Simulation summary

PBEsol run on Fe2PtPd in Pmmm (remark: without LO-TO splitting) finished: highest zone-center phonon = 245 cm-1
PBE0@PBE run on BiSbSe2Te, point defect Bi_Te× (next to 4 Bi and 2 Sb) in a sheet, periodic cell with 20 atoms (remark: doubtful) finished: calculated widest gap near the Fermi level = 1.101 eV
PBE run on HfNbSe4 in P2/m, freestanding sheet, 3L finished: density of states within about 0.2 eV of the Fermi level = 0.428 states/eV per atom
revTPSS run on half-Heusler MgCuSn, point defect V_Mg×, 24-atom supercell, elemental reference states (remark: doubtful: it includes the strain energy of another functional's geometry) finished: formation energy = 1.97 eV
r2SCAN run on AgCuIn4(100) surface in I422, 13.5 Å thick finished: mean distance to the nearest neighbour = 2.751 Å, distance between the film's outermost nuclei = 12.41 Å, shortest distance between two atoms = 2.693 Å
r2SCAN+rVV10 run on Mn3Sn(0001) surface in P63/mmc, 4.2 Å thick finished: calculated band gap = 0.00 eV
LDA run on WZ InAs(10-10) surface, 15.1 Å thick finished: electron affinity = 4.82 eV [expt.: InAs (F-43m): electron affinity 4.9 eV (300 K)]
PBEsol run on Pt2Al3 in P-3m1, (10-10) surface, 7.3 Å film finished: surface energy = 2.09 J/m2
r2SCAN run on NaY2ScS4(010) surface in C2/m, 5.8 Å thick (remark: doubtful: it includes the strain energy of another functional's geometry) finished: surface energy = 1.07 J/m2
LDA run on zinc-blende HgTe finished: bulk modulus = 47 GPa [expt.: bulk modulus 45.5 GPa]
PBEsol run on SnSi4Ge5 in Cm, point defect V_Ge× (site 3 of 5), periodic cell with 30 atoms finished: density of states within about 0.4 eV of the Fermi level = 0.207 states/eV per atom
PBE+D3(BJ) run on AgP2VSe6 in C2 finished: magnetic moment = 0.20 μB/atom [expt.: saturation moment per atom 0.15 μB (isothermal magnetization)]
LAK run on LiAgTaNbO6 in C2, point defect Nb_i×, periodic cell with 30 atoms finished: net spin moment of the cell = 1 μB, largest spin moment on one atom = 0.646 μB
HSE06 run on Si3Ge5 in P-43m finished: calculated band gap = 1.06 eV
PET-OMAD-S (machine-learned potential) run on Hf3SSe4Te in P3m1, point defect Se_S×, 36-atom supercell, elemental reference states (remark: doubtful: it includes the strain energy of another functional's geometry) finished: formation energy = 0.41 eV
optB86b-vdW run on Ta, (001) film, about 10 Å thick finished: work function = 4.03 eV